Calculated properties

1. W2SSe3 (space group P3m1): r2SCAN+D3(BJ) lattice constant a 3.265 Å, lattice constant c 12.90 Å
2. Mo3Sb7 (space group Im-3m): PBE lattice constant a 9.659 Å; vs experimental value: a = 9.591 Å (Ir3Ge7 type)
3. PbSnS2 (space group R-3m): PBEsol lattice constant a 4.116 Å, lattice constant c 20.17 Å, density 6.565 g/cm³, mean distance to the nearest neighbour 2.894 Å, shortest distance between two atoms 2.877 Å; vs experimental value: PbSnS2 (teallite, Pnma): density 6.36 g/cm³
4. hexagonal ReB2, S_{B}, 1 in every 16 substituted: r2SCAN lattice constant a 2.944 Å, lattice constant c 7.507 Å, mean distance from the doped site to its 3 nearest neighbours 2.027 Å, change in volume per atom 3.124 %
5. Cu3HgC (space group R-3m), Pb substituting for Hg, 1 in 7: PBE lattice constant a 5.689 Å, lattice constant c 6.987 Å, mean distance from the doped site to its 12 nearest neighbours 2.937 Å, change in volume per atom 1.357 %
6. intermetallic Pt3Al7 (space group Im-3m), Ge_{Al} (4-fold site), doped with 3.57% germanium: LDA lattice constant a 8.685 Å, mean distance from the doped site to its 4 nearest neighbours 2.575 Å, change in volume per atom 0.110 %
7. Ga4AlAs2Sb3 (space group R3m): PBEsol lattice constant a 4.208 Å, lattice constant c 51.61 Å
8. ZnSiPAs (space group R3m): rev-vdW-DF2 lattice constant a 3.883 Å, lattice constant c 18.99 Å
9. WMoSe2Te2 (space group P3m1): r2SCAN+D3(BJ) lattice constant a 3.417 Å, lattice constant c 13.60 Å
10. FeMnSSe (space group R3m): PBEsol lattice constant a 3.482 Å, lattice constant c 16.42 Å, density 6.407 g/cm³, mean distance to the nearest neighbour 2.337 Å, shortest distance between two atoms 2.179 Å
11. Ta2NbCN2 (space group Amm2): LDA lattice constant a 2.889 Å, lattice constant b 9.110 Å, lattice constant c 5.155 Å, density 12.11 g/cm³, mean distance to the nearest neighbour 2.080 Å, shortest distance between two atoms 2.036 Å
12. intermetallic TaMo5 (space group Cmmm), Pb_{Mo} (next to 4 Mo and 4 Ta), doped with 10% lead: r2SCAN lattice constant a 4.573 Å, lattice constant b 13.57 Å, lattice constant c 3.214 Å, mean distance from the doped site to its 8 nearest neighbours 2.831 Å, change in volume per atom 3.701 %
13. TiMoN2 (space group P-3m1), Hf substituting for Ti, 1 in 9: PBEsol lattice constant a 2.845 Å, lattice constant c 5.558 Å, mean distance from the doped site to its 6 nearest neighbours 2.167 Å, change in volume per atom 1.337 %
14. cobalt nickel silicide CoNi3Si4 (space group R3), Pt_{Co}, 1 in every 4 substituted: PBEsol lattice constant a 6.337 Å, lattice constant c 7.723 Å, mean distance from the doped site to its 7 nearest neighbours 2.497 Å, change in volume per atom 2.363 %
15. vanadium nitride VN (space group P63/mmc), S_{N}, doped with 12.5% sulfur: r2SCAN lattice constant a 2.815 Å, lattice constant c 5.372 Å, mean distance from the doped site to its 6 nearest neighbours 2.227 Å, change in volume per atom 6.938 %
16. WSTe (space group P-6m2), Bi_{Te}, 1 in every 8 substituted: PBE+D3(BJ) lattice constant a 3.287 Å, lattice constant c 13.10 Å, mean distance from the doped site to its 3 nearest neighbours 2.872 Å, change in volume per atom -0.086 %
17. gallium aluminum nitride GaAl3N4 (space group P3m1), O_{N} (site 2 of 4), +3% (0001) epitaxial strain, dopant fraction 1/16: PBEsol lattice constant a 3.224 Å, lattice constant c 9.999 Å, mean distance from the doped site to its 4 nearest neighbours 2.018 Å, change in volume per atom 0.972 %
18. delta-WN (space group P-6m2), P substituting for N, 1 in 18: PBEsol lattice constant a 2.878 Å, lattice constant c 2.890 Å, mean distance from the doped site to its 6 nearest neighbours 2.327 Å, change in volume per atom 2.573 %
19. Zn2SeTe (space group P3m1): PBE lattice constant a 4.210 Å, lattice constant c 6.913 Å, density 5.280 g/cm³, mean distance to the nearest neighbour 2.535 Å, mean distance from Se to its 4 nearest neighbours 2.531 Å
20. NaHS (space group P21/m): r2SCAN lattice constant a 3.898 Å, lattice constant b 4.435 Å, lattice constant c 5.932 Å, density 1.842 g/cm³, mean distance to the nearest neighbour 1.766 Å, β of the conventional cell 99.72 °; vs experimental value: a = 3.916, b = 4.454, c = 5.938 Å (4 K, neutron powder diffraction, on the paper's own axes); NaHS (rhombohedral, R-3m): density 1.79 g/cm³
21. lead zirconium titanium oxide Pb3ZrTi2O9 (space group P4mm): PBEsol lattice constant a 3.954 Å, lattice constant c 12.59 Å
22. TiMoS2Te2 (space group P3m1), Sb substituting for S (next to 3 Mo), 1 in 8: r2SCAN+D3(BJ) lattice constant a 3.472 Å, lattice constant c 12.98 Å, mean distance from the doped site to its 3 nearest neighbours 2.731 Å, change in volume per atom 1.872 %
23. SnGe4SiN8 (space group C2/m): PBEsol lattice constant a 10.13 Å, lattice constant b 5.840 Å, lattice constant c 5.895 Å
24. strontium platinum silver arsenide Sr2PtAgAs2 (space group P-6m2): PBEsol lattice constant a 4.341 Å, lattice constant c 8.725 Å
25. Sn2GeSiO8 (space group C2/m), Bi_{Sn}, 1 in every 6 substituted: LDA lattice constant a 9.063 Å, lattice constant b 6.035 Å, lattice constant c 4.554 Å, mean distance from the doped site to its 6 nearest neighbours 2.153 Å, change in volume per atom 2.385 %
26. VWS2Se2, sheet: PBEsol lattice constant a 3.213 Å, lattice constant b 5.582 Å, height between the outermost atoms 3.138 Å
27. gallium aluminum antimonide Ga3AlSb4 (space group P3m1): r2SCAN lattice constant a 4.335 Å, lattice constant c 14.28 Å
28. BN (space group F-43m), O_{N}, 1 in every 27 substituted: PBEsol lattice constant a 3.611 Å, mean distance from the doped site to its 4 nearest neighbours 1.653 Å, change in volume per atom 0.337 %
29. C15 HfZn2 (space group Fd-3m), Zr substituting for Hf, 1 in 8: PBEsol lattice constant a 7.230 Å, mean distance from the doped site to its 16 nearest neighbours 3.033 Å, change in volume per atom 0.272 %
30. CuAu-ordered GaAlN2: PBEsol lattice constant a 3.143 Å, lattice constant c 4.425 Å
31. Zn2SSe (space group P3m1), As_{S}, +1% (0001) epitaxial strain, dopant fraction 1/9: PBE lattice constant a 3.985 Å, lattice constant c 6.474 Å, mean distance from the doped site to its 4 nearest neighbours 2.422 Å, change in volume per atom 0.484 %
32. Sn3Ge3Si2 (space group P3m1): PBE lattice constant a 4.252 Å, lattice constant c 13.98 Å